{"formula": "CaGeP2O8", "sg": "C2/m, No. 12", "xc": "HSE06", "calculated band gap [eV]": 6.26}
{"formula": "sinoite (Si2N2O)", "case": "-1.6% biaxial strain parallel to (100)", "xc": "HSE06", "calculated band gap [eV]": 6.76}
{"formula": "B7P2Bi3Sb2", "sg": "R3m, No. 160", "xc": "HSE06", "calculated band gap [eV]": 0.70}
{"formula": "TaVNbRu", "sg": "P4mm, No. 99", "xc": "HSE06", "calculated band gap [eV]": 0.00}
{"formula": "Mg3ZnGe4As8", "sg": "P1, No. 1", "xc": "HISS", "calculated band gap [eV]": 1.67}
{"formula": "Ca3AsF3", "sg": "P21/m, No. 11", "xc": "RS-DDH", "calculated band gap [eV]": 2.12}
{"formula": "Sc2AgCu", "sg": "Cmcm, No. 63", "xc": "HSE06", "calculated band gap [eV]": 0.00}
{"formula": "PdMgSn", "sg": "F-43m, No. 216", "xc": "HSE06", "calculated band gap [eV]": 0.00}
{"formula": "Cu2CdSnTe4", "sg": "I-42m, No. 121", "case": "uniaxial [001] strain of +1.6%, laterally clamped", "xc": "r2SCAN+rVV10", "remark": "doubtful: the gap is so narrow that the bands may be crossed or inverted", "calculated band gap [eV]": 0.12}
{"formula": "HfNb4", "sg": "C2/m, No. 12", "xc": "vdW-DF3-opt2", "calculated band gap [eV]": 0.00}
{"formula": "KLi2AsS4", "sg": "I-42m, No. 121", "xc": "r2SCAN+D4", "calculated band gap [eV]": 2.19}
{"formula": "ZnTe", "sg": "F-43m", "case": "+1.2% uniaxial strain along [001]", "xc": "r²SCAN", "calculated band gap [eV]": 1.76, "observed": "unstrained ZnTe (F-43m): band gap = 2.26 eV"}